First-principles data

| Formula | Space group | Case | Method | Remark | Result | measured |
|---|---|---|---|---|---|---|
| zinc-blende GaP | F-43m | - | SevenNet-0 (machine-learned potential) | - | volume 20.9 Å³ per atom | volume 20.24 Å³/atom (diffraction) |
| FeCo2 | P-3m1 | - | PBE+D2 | - | net moment 1.91 μB per atom | - |
| NbW3Se8 | P-6m2 | neutral W-on-Se antisite (site 2 of 4), 36-atom cell | GFN1-xTB (tight binding) | - | density of states within about 0.4 eV of the Fermi level 0.392 states/eV per atom | - |
| GaAl4AsSb4 | P1 | - | DFT-r2SCAN | - | energy of formation -0.31 eV per atom | - |
| chalcopyrite ZnSnAs2 | - | (110) face, 6.2 Å thick film | WC | - | ionization potential 4.93 eV | - |
| rock-salt NaBr | Fm-3m | (110) surface, 16.7 Å film | DFT-PBEsol | - | surface energy 0.29 J/m² | NaBr (Fm-3m): surface energy 0.178 J/m² ((001) face, extrapolated to 0 K, cleavage or contact angle) |
| Ga2TeSe | R3m | freestanding sheet, 2L | r2SCAN+D3(BJ) | doubtful | ionization potential 5.77 eV | - |
| Ru2CuAg | P2/m | - | DFT-PBE | - | volume 14.4 Å³ per atom | - |
| bcc W | - | (111) face, 4.6 Å thick film | DFT-PBE | doubtful | density of states within about 0.2 eV of the Fermi level 0.615 states/eV per atom | - |
| Ga6N3P2As | P1 | neutral Ga vacancy defect (site 1 of 6), 24 atoms/cell | DFT-PBE | - | density of states within about 0.4 eV of the Fermi level 0.206 states/eV per atom | - |
| GaAl2P3 | I-4m2 | (100) face, 5.8 Å thick film | DFT (LDA) | doubtful: it includes the strain energy of another functional's geometry | surface energy 1.10 J/m² | - |
| CaSeO3 | Pnma | (110) face, 7.8 Å thick film | DFT-PBE | - | mean distance to the nearest neighbour 1.835 Å; distance between the film's outermost nuclei 7.389 Å; shortest distance between two atoms 1.691 Å | - |
| Y3NbO7 | Cmcm | - | DFT-PBEsol | - | density 5.510 g/cm³; mean distance to the nearest neighbour 2.083 Å; lattice constant a 7.343 Å; lattice constant b 10.42 Å; lattice constant c 7.432 Å; mean distance from Nb to its 6 nearest neighbours 1.976 Å | - |
| CdMg2O3 | I-4m2 | neutral native Cd interstitial, 30 atoms/cell | DFT-PBE | - | largest shift of a host atom 1.141 Å | - |
| ZrNCl | R-3m | freestanding sheet, 3L | HSEsol | - | theoretical band gap 2.77 eV | bulk ZrNCl (R-3m): band gap 3.0 eV |
| BaCaHf2O6 | I-42m | - | HSE06+D3(BJ) | - | theoretical band gap 5.75 eV | - |
| β-AgMgSb | P4/nmm | Si-for-Sb substitution, on 1 of 8 sublattice sites | DFT-PBE | - | substitution energy 1.00 eV | - |
| antifluorite Li2O | - | - | GW (G0W0@PBE) | - | theoretical band gap 7.24 eV | optical gap 6.6 eV (optical absorption) |
| MoPI | P6_3mc | - | r2SCAN+D3(BJ) | - | energy of formation -0.09 eV per atom | - |
| CsAlO2 | I4_1/amd | Hg-for-Al substitution, biaxial ε∥ = -1% on (001), doping level 1/8 | DFT-PBEsol | doubtful | substitution energy 9.18 eV | - |
| SrCaMo2O8 | I-4 | - | DFT-PBE | - | density 4.346 g/cm³; mean distance to the nearest neighbour 1.911 Å; lattice constant a 5.371 Å; lattice constant c 11.86 Å; mean distance from Mo to its 4 nearest neighbours 1.785 Å | - |
| Ag2ZnSiSe4 | I-4 | (100) surface, 6.0 Å film | optB88-vdW | - | ionization potential 5.67 eV | - |
| 2H-PbI2 | - | freestanding sheet, 1-layer slab | r2SCAN+rVV10 | - | theoretical smallest direct gap 3.284 eV | bulk PbI2 (P-3m1): band gap 2.3 eV |
| ThSb | - | (001)-oriented film, ~13 Å thick, outermost Sb replaced by As | rev-vdW-DF2 | - | theoretical band gap 0.00 eV | - |
| LiBiCl2Br2 | Cmmm | freestanding sheet, 2L | PBE+D3(BJ) | - | mean distance to the nearest neighbour 2.664 Å; height between the outermost atoms 9.173 Å; mean spacing of the layers 5.005 Å | - |
| In2AsSb | R3m | (11-20) face, 11.2 Å thick film | DFT-PBEsol | - | surface energy 0.44 J/m² | - |
| M'-type YTaO4 | - | (010) face, 16.3 Å thick film | vdW-DF2 | - | ionization potential 7.77 eV | - |
| TaNbC2 | P4/mmm | - | MACE-MPA-0 (machine-learned potential) | - | lowest optical phonon at the zone centre (negative if imaginary) 139.9 cm⁻¹ | - |
| MoCoSi | F-43m | neutral Si vacancy defect, 24 atoms/cell | DFT-PBEsol | doubtful | density of states within about 0.4 eV of the Fermi level 0.729 states/eV per atom | - |
| AlB3N4 | P-4m2 | Hg-for-B substitution (site 2 of 2), doped with 16.7% mercury | DFT-PBE | doubtful: the moment doesn't fit the electron count, so bands are partly filled on this k-mesh | theoretical widest gap near the Fermi level 2.018 eV; theoretical gap between filled and empty levels 0.000 eV | - |
| Mg4Se3S | Pm-3m | - | r2SCAN+D3(BJ)-ATM | - | energy of formation -1.54 eV per atom | - |
| W2S3Se | Cm | - | DFT (LDA) | - | hole mass (harmonic mean over directions) 0.682 m_e | - |